DFT results

We ran DFT (PBE) on Li2AgAs [Cmcm] (on the lattice of Li2AgSb) and found that its calculated minimum direct band gap is 0.444 eV.

We ran GW (G0W0 from PBE) on Cu2GaAlO4 [P-3m1] and found that its calculated minimum direct band gap is 3.045 eV.

We ran PBE+D3 on GeSi2N4 [Pm] (-1% biaxial strain in the (100) plane) and found that its mh* (harmonic average over directions) is 1.113 m_e.

We ran MACE-MPA-0+D3(BJ) (machine-learned potential) on HfZrGe2O8 [I-4] and found that its C44 is 77.60 GPa, its Poisson's ratio (Hill) is 0.312, its vL (polycrystal) is 6.964 km/s, its shear sound speed (polycrystalline) is 3.641 km/s and its elastic Debye temperature θD is 553.0 K.

When RbFeSiO4 [Pna21] is calculated with PBE+U, the formation energy is -2.5 eV/atom.

We ran DFT (PBE) on MoTaTe4 [P-6m2] and found that its density of states N(E) averaged over approximately EF ± 0.2 eV is 0.530 states/eV per atom.

When Mg3Sc [Pm-3m] is calculated with DFT-LDA, the density of states N(E) averaged over approximately EF ± 0.2 eV is 0.929 states/eV per atom and the mean Fermi velocity ⟨vF⟩ is 4.239 10⁵ m/s.

We ran DFT-LDA on Ta2ZnSn [Pmmm] (+0.8% biaxial strain in the (001) plane) (remark: doubtful) and found that its mean Fermi velocity ⟨vF⟩ is 4.347 10⁵ m/s.

We ran r2SCAN meta-GGA on AlNbSe2Te2 [P-6m2] and found that its density of states N(E) averaged over approximately EF ± 0.2 eV is 1.072 states/eV per atom.

We ran GW (G0W0 from PBE) on Pb2SSe [P4/nmm] and found that its calculated band-gap energy is 0.6 eV. When PbS0.5Se0.5 (alloy, Fm-3m) is measured, the band gap is 0.33 eV (300 K).

We ran CHGNet 0.3.0 (machine-learned potential) on Cd2STe [P4/mmm] (remark: without LO-TO splitting) and found that its highest-frequency Γ mode without LO–TO splitting is 98 1/cm.

When Nb4CN3 [Cmmm] (+3% shear strain between [001] and [100]) is calculated with MACE-MPA-0 (machine-learned potential), the energy relative to the unstrained structure is 2.105 meV per atom and the shearing stress (τ) is 2.898 GPa.

When β-silicon carbide is calculated with SCAN, the average volume per atom is 10 Å³ per atom. Experimentally, it has a volume of 10.35 Å³/atom (diffraction).

When TaMo3S6Se2 [Imm2] (-1% uniaxial strain along [100]) is calculated with PBE+D3(BJ) (remark: doubtful), the density of states N(E) averaged over approximately EF ± 0.4 eV is 0.243 states/eV per atom.

We ran WC on a two-dimensional crystal of BiSbSeTe2 (+1.5% biaxial strain in its plane) (remark: without LO-TO splitting) and found that its highest-frequency Γ mode without LO–TO splitting is 176 1/cm.

When BaNCSCl [P2_1/m] (+3% uniaxial strain along [010]) is calculated with DFT (PBEsol), the energy relative to the unstrained structure is 1.891 meV per atom and the uniaxial stress (tension positive) is 0.928 GPa.